Simulation summary

r²SCAN+rVV10 gives Mn3MoO6 (#148) a largest spin moment on one atom of 4.400 μB and a median energy of the optical transitions of 0.957 eV.
LAK predicts that BaZn7O8 (#156) (remark: doubtful: it includes the strain energy of another functional's geometry) has a formation energy of -1.83 eV/atom.
PBEsol predicts that Mn3Fe2Co (#8) has a volume of 10.7 Å³/atom.
PBEsol gives Rb4KI5 (#71) a volume of 47.5 Å³/atom.
AM05 gives Mg3ZnTi2Si2O12 (P1) (on the lattice of Mg3ZnGe2Si2O12) a calculated band gap of 3.42 eV.
PBEsol gives FePd8Cu2 (#12) ((001) in-plane biaxial strain of -1%) a density of states within about 0.4 eV of the Fermi level of 0.991 states/eV per atom, a spin polarisation near the Fermi level of -17.09 %, a largest spin moment on one atom of 3.335 μB, an energy relative to the unstrained cell of 2.465 meV/atom and a mean in-plane stress, positive in tension of -2.974 GPa.
rev-vdW-DF2 gives AlBN2 (#39) a volume of 10.1 Å³/atom.
HSE06 predicts that WCo3 (P-6m2) (remark: doubtful: it relaxed to a cell whose proportions differ from the given one's by over 8%) has a volume of 13.6 Å³/atom. In the lab, WCo3 (P63/mmc) shows a volume of 11.69 Å³/atom (diffraction).
MACE-MPA-0 (machine-learned potential) predicts that Fe4Pd3 (#139) has a formation energy of -0.02 eV/atom.
SevenNet-0 (machine-learned potential) gives Ta7Mo (#123) ((001) in-plane biaxial strain of +2%) a volume of 18.1 Å³/atom.
PET-OMat-S (machine-learned potential) predicts that Ca4NiCo3 (Pmm2) has a formation energy of 0.10 eV/atom.
PBEsol predicts that HfTaNb2Ni4Si8 (#107) (spin polarization neglected) has a density of states within about 0.4 eV of the Fermi level of 0.583 states/eV per atom and an energy relative to the ferromagnetic start of 0.12 meV per Ni atom.
PBEsol gives Zr2Te (Cmcm) (+3% biaxial strain in the (010) plane) a density of states within about 0.2 eV of the Fermi level of 0.789 states/eV per atom, an energy relative to the unstrained cell of 20.64 meV/atom and a mean in-plane stress, positive in tension of 4.865 GPa.
vdW-DF-cx predicts that Ta12Os3Ru (#139) has a calculated band gap of 0.00 eV.
r²SCAN+D3(BJ) gives C28F14S2 (#2) a volume of 12.1 Å³/atom.
PBEsol gives BaPt3B (#99) a bulk modulus of 153 GPa.